DFT results

rVV10 predicts that FeNi [P-6m2] has an average volume per atom of 11.4 Å3/atom. In experiments on FeNi (P4/mmm), the volume is 11.49 Å³/atom (diffraction).
DFT (PBE) predicts that tantalum niobium sulfide (TaNbS5) [I4mm] has an average volume per atom of 34.1 Å3/atom.
LAK predicts that pyrite-type MgO2 has an average volume per atom of 9.5 Å3/atom.
DFT (PBE) gives hexagonal close-packed Ru (ε_biax = -1.5% in the (10-10) plane) an average volume per atom of 13.5 Å3/atom. As measured, unstrained Ru (P63/mmc) has a volume of 13.57 Å³/atom (diffraction).
DFT (PBE) predicts that ordered WGe0.6Si1.4 [Fmm2] (ε_biax = +1.5% in the (001) plane) has an average volume per atom of 14.5 Å3/atom.
DFT (PBEsol) gives aluminum titanium niobium oxide (AlTiNbO6) [P4_2nm] (+3% uniaxial strain parallel to [110]) an average volume per atom of 10.5 Å3/atom.
MACE-MPA-0 (machine-learned potential) predicts that Al3P2As [I-4m2] has an average volume per atom of 21.5 Å3/atom.
r2SCAN meta-GGA predicts that zirconium niobium oxide (ZrNbO4) [P-4m2] has an average volume per atom of 10.9 Å3/atom.